Calculated properties

r²SCAN predicts that Mo2S3Se in R3m has a computed widest gap near the Fermi level of 0.222 eV and a computed gap between filled and empty levels of 0.222 eV. In the lab, Mo2S3Se (alloy, P63/mmc) shows an optical gap of 1.79 eV (1 layer, photoluminescence).